First-principles data

formula; space group; system; method; remark; calculated direct band gap [eV]; lab value
BaCCd₂Te; No. 156; -; MS2; -; 0.177; -
Sb2Te3; -; sheet, -2% biaxial strain in its plane; HSE06@PBE; -; 1.298; -
Sn3Ge4Te7; C2/m; -; LDA; doubtful: the gap is so narrow that the bands may be crossed or inverted; 0.100; -
CaGeH₂O₄; No. 122; at 3 GPa; r2SCAN; -; 5.146; -
MgO₆Sn₅; No. 8; +1.6% uniaxial strain along [010]; HSE06+D3(BJ); -; 2.425; -
argutite (GeO₂); -; -; LDA; -; 1.493; band gap = 4.68 eV (rutile, 10 K, optical absorption)
Cl₆Cs₂Ti; No. 225; -; HSE06; -; 3.658; -
cristobalite-type AsBO₄; -; +1.5% biaxial strain in the (001) plane; PBEsol; -; 4.785; -
SnS2; Fd-3m; -; HSE06; -; 2.137; SnS2 (CdI2 type (C6), P-3m1): smallest direct gap = 2.88 eV (direct transition, optical absorption)
CsRbPtI6; F-43m; -1.6% biaxial strain in the (111) plane; HSE06@PBE; -; 1.160; -
Ti3GeO8; Cmmm; +1.2% biaxial strain in the (010) plane; SCAN; -; 1.772; -
Al₂CaHfO₆; No. 123; -; r2SCAN; -; 3.382; -